First-principles data

Compound  Symmetry  Theory  Remark  Debye temperature (elastic) [K]  observed
Ga4AgCa  C2/m  DFT (PBEsol)  -  201.3  -
Ni4Co2PtMnB8  Cm  MACE-MPA-0 (machine-learned potential)  -  526.2  -
Ga2Al2BaO7  P63/m  r2SCAN meta-GGA  -  575.0  -
Zr2Cu4TeS5  Cm  PET-OMAD-S (machine-learned potential)  -  263.0  -
AlZn2PdPt2Ti3  Amm2  DFT (PBEsol)  -  386.1  -
PdBaSe2  Cmcm  PET-OMat-S+D3(BJ) (machine-learned potential)  -  188.3  -
CaNb2IrPt  Fmm2  r2SCAN meta-GGA  -  282.2  -
Sn3GeSi9C  Cm  r2SCAN meta-GGA  -  439.6  -
CoZrHfAs  P21/m  DFT (PBEsol)  -  371.6  -
IrCaSr2  Pnma  DFT (PBEsol)  -  190.9  -
Ba4GeTeBr2  P2/m  SevenNet-l3i5 (machine-learned potential)  -  145.9  -
Ti3ZrSi4O16  C2  rigid-ion Morse (force field)  doubtful: it relaxed to a cell whose proportions differ from the given one's by over 8%  649.7  -
Ba2AgCu  R3m  DFT (PBEsol)  -  127.7  -
Al3Au3SeS5  Cm  HSE06 hybrid DFT  -  274.3  -
Cu5Co3  P2/m  EAM (force field)  -  377.6  -
Sc7Sn2Te2  Imm2  PET-OMat-S (machine-learned potential)  -  280.4  -
In2PtCa8  C2/m  DFT (PBEsol)  -  215.5  -
YBiV2O8  I-4m2  r2SCAN meta-GGA  -  406.5  -
W3S7O2  Cmmm  PET-MAD-S 1.6 (machine-learned potential)  -  407.0  -
PbAgCs2Br6  I4/m  DFT (PBEsol)  -  147.0  -
Na7LiO8  C2/m  SevenNet-l3i5 (machine-learned potential)  -  412.1  -
PtKRbTe2  Imm2  HSE06 hybrid DFT  -  138.3  -
TiCoAl  I4mm  DFT (PBEsol)  -  516.0  -
Au2PdSn  I-4m2  DFT (PBEsol)  -  148.4  -
AlCoFe2  F-43m  DFT (PBEsol)  -  551.5  -
Pd3LaGe  Imma  r2SCAN meta-GGA  -  221.7  -
Pt12W2Mo  I4/m  EAM (force field)  -  194.3  -
IrTiGe  P-6m2  DFT (PBEsol)  -  364.8  IrTiGe (Pnma): Debye temperature 399 K (polycrystal, calorimetric, T^3 term of low-temperature specific heat)
Cu2CdSnBi2  P-4m2  MACE-MPA-0 (machine-learned potential)  -  134.4  -
Nb5Fe  C2/m  PET-OMat-S (machine-learned potential)  -  270.6  -
Ag2SbTe2Se  Cmc21  DFT (PBEsol)  -  87.97  -
Sc4SbTeSe2  P2/m  r2SCAN meta-GGA  -  336.0  -